Computed values

Be (P63/mmc) was studied in r²SCAN, where its near-Fermi-level density of states (DOS, window half-width ≈ 0.2 eV) equals 0.055 states/eV per atom.
monoclinic SnGe$_4$SeTe$_4$ (Cm) (+1% biaxial strain in the (010) plane) was studied in PBE, where its calculated E$_{gap}$ equals 0.43 eV.
Within LAK, VAlO3 (R-3) (-3% biaxial strain in the (0001) plane) is found to have a magnetization M of 0.40 μ_B/atom.
bcc Cr was studied in PBEsol, where its a equals 2.811 Å, its ρ$_{calc}$ equals 7.771 g cm⁻³ and its average nearest-neighbor distance ⟨d$_{NN}$⟩ equals 2.435 Å. As measured, it has a = 2.885 Å (293 K, X-ray diffraction) and a density of 7.19 g/cm³ (bcc, 293 K).
hexagonal W$_3$NbS$_8$ (P-6m2) (+3% biaxial strain in the (0001) plane, other dimensions held) was studied in PBE+D3(BJ), where its average nearest-neighbor distance ⟨d$_{NN}$⟩ equals 2.443 Å, its shortest W nearest-neighbour distance equals 2.436 Å and its maximum first-shell bond length around tungsten equals 2.437 Å.
Within r²SCAN, monoclinic ordered W$_{0.5}$Mo$_{0.5}$O$_3$ (P2$_1$) is found to have a shortest W nearest-neighbour distance of 1.771 Å and a maximum first-shell bond length around tungsten of 2.168 Å.
monoclinic Co$_3$Pd$_4$Ni$_3$ (Cm) (-0.8% uniaxial strain along [100]) was studied in PBEsol, where its maximum first-shell bond length around nickel equals 2.734 Å and its strain averaged over the two transverse directions equals 0.343 %.
tetragonal PF$_4$I (P4/nmm) was studied in PBE (remark: doubtful), where its harmonic average of the effective mass of holes over crystal directions equals 2.502 m_0.
Within PBE, a sheet of ZrS2 (+3% biaxial strain in its plane) is found to have a calculated smallest direct gap of 1.071 eV.
Within PBEsol, BaSrMo2O6 (P4/mmm) (-3.6% biaxial strain in the (001) plane) (remark: doubtful) is found to have an energy difference ΔE with respect to the unstrained lattice of 53.94 meV/atom.
hexagonal Na$_2$LiAsO$_4$ (P-6m2) was studied in SevenNet-l3i5 (machine-learned potential), where its cell volume per atom equals 12.1 Å³/atom.
SmBCO (Ba2SmCu3O7) (under biaxial strain of +2.4% in the (001) plane) was studied in PBEsol, where its a equals 3.894 Å, its b equals 3.968 Å, its c equals 11.31 Å, its ρ$_{calc}$ equals 6.914 g cm⁻³, its average nearest-neighbor distance ⟨d$_{NN}$⟩ equals 2.106 Å and its shortest Ba nearest-neighbour distance equals 2.786 Å. In the lab, Ba2SmCu3O7 (Pmmm) shows a = 3.85, b = 3.906, c = 11.734 Å (diffraction, on the paper's own axes).
Within PBE+D3, Ga2Al2AsSb3 (Pm) (remark: doubtful: it includes the strain energy of another functional's geometry) is found to have a formation enthalpy of -0.19 eV/atom.
chalcopyrite BeSiN$_2$ (+1.2% uniaxial strain along [001]) was studied in PBEsol, where its energy difference ΔE with respect to the unstrained lattice equals 1.099 meV/atom and its uniaxial stress (tension positive) equals 3.743 GPa.
monoclinic MgGeO$_3$ (Cm) was studied in LAK, where its calculated E$_{gap}$ equals 0.85 eV. In the lab, MgGeO3 (Pbca) shows an optical gap of 5.68 eV (polycrystal, 295 K, diffuse reflectance).
MoPt2-type VNi$_2$ (-1% uniaxial strain along [100]) was studied in PBEsol, where its near-Fermi-level density of states (DOS, window half-width ≈ 0.2 eV) equals 0.828 states/eV per atom, its mean carrier speed at the Fermi energy equals 3.611 10⁵ m/s, its energy difference ΔE with respect to the unstrained lattice equals 0.777 meV/atom and its uniaxial stress (tension positive) equals -2.389 GPa.
Within MACE-MPA-0 (machine-learned potential), cubic K$_2$MgGeO$_4$ (F-43m) is found to have a formation enthalpy of -2.03 eV/atom.
Ta2Nb3C2N3 (Amm2) was studied in PBEsol (remark: doubtful: it includes the strain energy of another functional's geometry), where its formation enthalpy equals -0.93 eV/atom.
orthorhombic YScGaN$_3$ (Imm2) was studied in MS2, where its CBM effective mass equals 0.36 m_0.
Within PBE, monoclinic BiS$_2$ (C2/m) (-1.6% uniaxial strain along [100]) is found to have a CBM effective mass of 0.35 m_0.
AlBSb2 (P3m1) was studied in PET-OMat-S (machine-learned potential), where its formation enthalpy equals 0.32 eV/atom.
Within LDA, GeSi5C2 (Pmm2) (+0.5% biaxial strain in the (001) plane) is found to have a near-Fermi-level density of states (DOS, window half-width ≈ 0.2 eV) of 0.073 states/eV per atom.
Within PBEsol, monoclinic IrNi$_3$Ge$_2$Si$_2$ (Pm) (+1.5% biaxial strain in the (100) plane) is found to have an a of 5.192 Å, a b of 3.463 Å, a c of 5.932 Å, a ρ$_{calc}$ of 8.870 g cm⁻³, an average nearest-neighbor distance ⟨d$_{NN}$⟩ of 2.337 Å and a shortest Ge nearest-neighbour distance of 2.355 Å.
trigonal In$_6$N$_2$As$_3$Sb (P3m1) was studied in LDA, where its formation enthalpy equals 0.06 eV/atom.
Within GW (G₀W₀@PBE), KLaSn2O6 (P4/mmm) (+2% biaxial strain in the (110) plane) is found to have a calculated smallest direct gap of 2.491 eV.
Within PET-OMat-S (machine-learned potential), monoclinic Pd$_3$Cd$_3$Sb$_2$ (Pm) (+3% biaxial strain in the (010) plane, other dimensions held) is found to have an energy difference ΔE with respect to the unstrained lattice of 16.62 meV/atom and an avg. in-plane stress (+ = tension) of 3.939 GPa.
MoWCo4 (P-6m2) was studied in PBEsol, where its formation enthalpy equals -0.04 eV/atom.
Within PET-OMat-S (machine-learned potential), tetragonal WSeO$_6$ (P4/mmm) is found to have a cell volume per atom of 13.6 Å³/atom.
Ge2SSeTe2 (C2/m) was studied in SevenNet-0 (machine-learned potential) (remark: doubtful: it relaxed to a cell whose proportions differ from the given one's by over 8%), where its lowest zone-center optical phonon frequency (negative if imaginary) equals 20.73 cm^-1.
H12CuSiN2O6 (P-1) was studied in vdW-DF-C09 (remark: doubtful: it includes the strain energy of another functional's geometry), where its formation enthalpy equals -1.10 eV/atom.
orthorhombic Ta$_2$NbW$_3$ (Cmmm) (-2% biaxial strain in the (001) plane) was studied in PET-OMAD-S (machine-learned potential), where its cell volume per atom equals 16.2 Å³/atom.
Within PBEsol, monoclinic ordered ZnTe$_{0.75}$S$_{0.25}$ (Cm) (P1 order with 46% unlike pairs) is found to have a ρ$_{calc}$ of 5.525 g cm⁻³, an average nearest-neighbor distance ⟨d$_{NN}$⟩ of 2.462 Å, an a of 13.64 Å, a b of 8.296 Å, a c of 9.903 Å and a β (conventional cell) of 133.5 degrees.